{"compound": "tetragonal Pb2RbCsI6", "space_group": "P4/mmm", "method": "DFT (PBE)", "remark": "doubtful: it includes the strain energy of another functional's geometry", "formation energy [eV per atom]": -1.10}
{"compound": "trigonal ZnCdSeTe", "space_group": "P3m1", "method": "PET-MAD-S 1.6 (machine-learned potential)", "remark": "without LO-TO splitting", "ω_max(Γ) [cm⁻¹]": 201}
{"compound": "hexagonal MoTiN2", "space_group": "P-6m2", "system": "biaxially strained by -3% in the (10-10) plane", "method": "DFT (PBEsol)", "density of states N(E) averaged over approximately E_F ± 0.2 eV [states/eV per atom]": 0.381, "average Fermi velocity [10⁵ m/s]": 2.359, "E_strained − E_unstrained [meV/atom]": 43.88, "half-trace of the in-plane stress tensor (compression negative) [GPa]": -24.49}
{"compound": "monoclinic Zn3CdO4", "space_group": "Pm", "method": "MACE-MPA-0 (machine-learned potential)", "formation energy [eV per atom]": -1.44}
{"compound": "trigonal AlTiN2", "space_group": "P3m1", "method": "MACE-MPA-0 (machine-learned potential)", "remark": "without LO-TO splitting", "ω_max(Γ) [cm⁻¹]": 708}
{"compound": "cubic Zn4TeSe3", "space_group": "P-43m", "method": "TASK", "conduction-band effective mass [m_0]": 0.17}
{"compound": "tetragonal TiHfO4", "space_group": "P-421m", "system": "uniaxial strain ε = +1% along [100]", "method": "r2SCAN meta-GGA", "remark": "doubtful", "conduction-band effective mass [m_0]": 3.37}
{"compound": "tetragonal Ru2PbSrO6", "space_group": "I-42m", "method": "DFT (PBE)", "density of states N(E) averaged over approximately E_F ± 0.2 eV [states/eV per atom]": 0.480, "spin polarization near E_F [%]": -34.34, "highest spin magnetic moment among all atomic sites [μB]": 0.975}
{"compound": "monoclinic Ga6P4SbAs", "space_group": "Cm", "system": "fixed Al6P4SbAs cell", "method": "mBJ", "calculated E_g [eV]": 1.60}
{"compound": "orthorhombic TiO2", "space_group": "Pnma", "system": "biaxially strained by +2% in the (010) plane", "expt.": "unstrained TiO2 (P42/mnm): volume 10.39 Å³/atom (300 K, diffraction)", "method": "GFN1-xTB (tight binding)", "remark": "doubtful: it relaxed to a cell whose proportions differ from the given one's by over 8%", "V/N [Å³/atom]": 15.2}
{"compound": "monoclinic CdZnMg4O6", "space_group": "Pm", "system": "biaxially strained by -0.5% in the (001) plane", "method": "mBJ", "conduction-band effective mass [m_0]": 0.40}
{"compound": "orthorhombic TiZr5N6", "space_group": "Pmmm", "method": "optB88-vdW", "remark": "doubtful: it includes the strain energy of another functional's geometry", "formation energy [eV per atom]": -1.94}
{"compound": "Zr5Al2C3", "space_group": "R-3m", "system": "-1.5% uniaxial strain along [11-20]", "method": "r2SCAN meta-GGA", "density of states N(E) averaged over approximately E_F ± 0.2 eV [states/eV per atom]": 0.279, "E_strained − E_unstrained [meV/atom]": 3.366, "uniaxial stress (tension positive) [GPa]": -4.331}
{"compound": "orthorhombic ZrHf3N2", "space_group": "Amm2", "system": "biaxially strained by -2% in the (001) plane", "method": "DFT (PBE)", "unit cell dimension a [Å]": 3.206, "unit-cell parameter b [Å]": 7.413, "cell length c [Å]": 7.716, "density ρ [g cm⁻³]": 11.86, "nearest-neighbor distance averaged over all atoms [Å]": 2.215, "smallest first-neighbour distance of hafnium [Å]": 2.191}
{"compound": "monoclinic NbZr2CN2", "space_group": "Cm", "system": "Cm atomic arrangement with 67% mixed pairs", "method": "MACE-MPA-0 (machine-learned potential)", "V/N [Å³/atom]": 12.9}
{"compound": "trigonal ZnMgO2", "space_group": "P3m1", "system": "at a pressure of 4 GPa", "method": "PW91", "V/N [Å³/atom]": 11.9}
{"compound": "tetragonal TiNi", "space_group": "I4/mmm", "method": "PET-OMat-S (machine-learned potential)", "relative energy vs. the P21/m polymorph [meV/atom]": 27.95}
{"compound": "cubic BiInCs2F6", "space_group": "Fm-3m", "method": "DFT (PBE)", "hole conductivity effective mass (directional harmonic mean) [m_0]": 0.265}
{"compound": "skutterudite IrSb3", "system": "uniaxial strain ε = -0.8% along [111]", "method": "r2SCAN meta-GGA", "calculated minimum direct energy gap [eV]": 0.360}
{"compound": "trigonal WTaS2Se2", "space_group": "P3m1", "system": "biaxially strained by +0.75% in the (0001) plane", "method": "rVV10", "E_strained − E_unstrained [meV/atom]": 1.577, "half-trace of the in-plane stress tensor (compression negative) [GPa]": 1.637}
{"compound": "rhombohedral B5NP2As2", "space_group": "R3m", "method": "DFT (PBE)", "density ρ [g cm⁻³]": 4.024, "nearest-neighbor distance averaged over all atoms [Å]": 1.886, "unit cell dimension a [Å]": 3.204, "cell length c [Å]": 38.96, "mean radius of the first coordination shell around the boron site [Å]": 1.955}
{"compound": "rhombohedral Bi4Au4Hf2SrBa", "space_group": "R3m", "method": "PET-OMat-S (machine-learned potential)", "remark": "without LO-TO splitting", "ω_max(Γ) [cm⁻¹]": 123}
{"compound": "monoclinic AlB2N2P", "space_group": "Cm", "method": "GW (G0W0@PBE)", "calculated minimum direct energy gap [eV]": 2.614}
{"compound": "tetragonal MoWLi12N8", "space_group": "P-4m2", "method": "DFT-LDA", "calculated E_g [eV]": 2.85}
{"compound": "Au2O3", "space_group": "Fdd2", "system": "+0.8% uniaxial strain along [001]", "method": "DFT (PBEsol)", "hole conductivity effective mass (directional harmonic mean) [m_0]": 2.069, "E_strained − E_unstrained [meV/atom]": 0.035, "uniaxial stress (tension positive) [GPa]": 0.352}
{"compound": "monoclinic PtZrS4", "space_group": "C2/m", "method": "rVV10", "calculated minimum direct energy gap [eV]": 0.692}
{"compound": "monoclinic Bi2Sn2Ni3", "space_group": "Cm", "system": "biaxially strained by -1% in the (010) plane", "method": "DFT-LDA", "E_strained − E_unstrained [meV/atom]": 1.675, "half-trace of the in-plane stress tensor (compression negative) [GPa]": -1.590}
{"compound": "hexagonal MgHgS2", "space_group": "P63mc", "method": "DFT-LDA", "compression modulus [GPa]": 62}
{"compound": "Al2PAs", "space_group": "R3m", "system": "-1.5% biaxial strain in the (0001) plane", "method": "MACE-MPA-0 (machine-learned potential)", "V/N [Å³/atom]": 21.5}
{"compound": "1T-TaSe2", "space_group": "P-3m1", "method": "r2SCAN+rVV10", "softest optical mode frequency at q = 0 (negative if unstable) [cm⁻¹]": 148.9}
{"compound": "perovskite TaSrNO2", "space_group": "I4/mcm", "system": "biaxially strained by -1.2% in the (001) plane", "method": "DFT (PBEsol)", "remark": "doubtful", "conduction-band effective mass [m_0]": 0.45}
{"compound": "monoclinic Al3Ga2InN6", "space_group": "Cm", "system": "biaxially strained by -2.4% in the (010) plane", "method": "DFT (PBE)", "largest Ga–ligand distance in the first coordination shell [Å]": 2.012, "out-of-plane strain ε_⊥ for the (010) orientation [%]": 1.711}